- rhombohedral YGa5Al2O12 (R3, no. 146): MACE-MPA-0 (machine-learned potential) volume per atom 10.2 Å3/atom
- Li2MgPb (Fm-3m): SCAN volume per atom 19.1 Å3/atom; vs measured: volume = 19.49 Å³/atom (diffraction)